Crystal, Symmetry, Case, Method, Remark, Result, experiment
K2NiF4-type La2NiO4, -, +1.8% shear deformation between [100] and [001], GGA-PBEsol, not the ground state, electronic DOS in a window of about ±0.2 eV centered on the Fermi energy 0.261 states/eV per atom; spin polarization ratio near the Fermi energy -57.48 %; largest atomic spin magnetic moment 0.365 μ_B, "unstrained La2NiO4 (P42/ncm): ordered moment 1.7 μB (for Ni, roughly)"
Pt3Se, Cmcm, at 4 GPa, v2-sregTM, -, electronic DOS in a window of about ±0.2 eV centered on the Fermi energy 0.664 states/eV per atom, -
MnCo, Pnma, -, LDA (VWN), -, electronic DOS in a window of about ±0.2 eV centered on the Fermi energy 1.107 states/eV per atom, -
Zr4N3, Cmmm, -, GGA-PBEsol, -, electronic DOS in a window of about ±0.2 eV centered on the Fermi energy 0.395 states/eV per atom, -
Mg2Cu, Fm-3m, -, WC, -, electronic DOS in a window of about ±0.2 eV centered on the Fermi energy 0.458 states/eV per atom; average Fermi velocity 9.681 10⁵ m/s; relative energy vs. the P-3m1 polymorph -43.37 meV per atom, -
ZrN, P-62m, -, HSE12s, -, electronic DOS in a window of about ±0.2 eV centered on the Fermi energy 0.485 states/eV per atom, -
NiTaNb2W4, C2/m, on the lattice of TiTaNb2W4, GGA-PBEsol, -, electronic DOS in a window of about ±0.2 eV centered on the Fermi energy 0.828 states/eV per atom, -
Hf2WRu3Si3, Amm2, -, r²SCAN, -, electronic DOS in a window of about ±0.2 eV centered on the Fermi energy 0.543 states/eV per atom, -
ScRu2GeSi, I4mm, -, r²SCAN, -, electronic DOS in a window of about ±0.2 eV centered on the Fermi energy 0.511 states/eV per atom, -
Pt2TeSe, P4/mmm, -, sX-LDA, -, electronic DOS in a window of about ±0.2 eV centered on the Fermi energy 0.403 states/eV per atom; average Fermi velocity 13.21 10⁵ m/s, -
Mg3Y4Ga, P4/mmm, -, r²SCAN, -, electronic DOS in a window of about ±0.2 eV centered on the Fermi energy 0.868 states/eV per atom, -
MoCr3Al2C2, P3m1, "+1% (10-10) biaxial strain, out-of-plane dimension fixed", OFR2, -, electronic DOS in a window of about ±0.2 eV centered on the Fermi energy 0.769 states/eV per atom, -
Rb2AgF5, P4/mmm, -, v2-sregTM, -, electronic DOS in a window of about ±0.2 eV centered on the Fermi energy 0.645 states/eV per atom, -
Sc4Po3Te, Pm-3m, -, optB88-vdW, -, electronic DOS in a window of about ±0.2 eV centered on the Fermi energy 0.945 states/eV per atom; Hill shear modulus 22.78 GPa; E_Hill 60.37 GPa; C11 136.8 GPa; C12 17.75 GPa; C44 10.39 GPa, -
CoIr3, Pm-3m, -, r²SCAN, -, electronic DOS in a window of about ±0.2 eV centered on the Fermi energy 1.339 states/eV per atom; average Fermi velocity 4.228 10⁵ m/s, -
Cd5Cu, P4/mmm, -, r²SCAN, -, electronic DOS in a window of about ±0.2 eV centered on the Fermi energy 0.347 states/eV per atom, -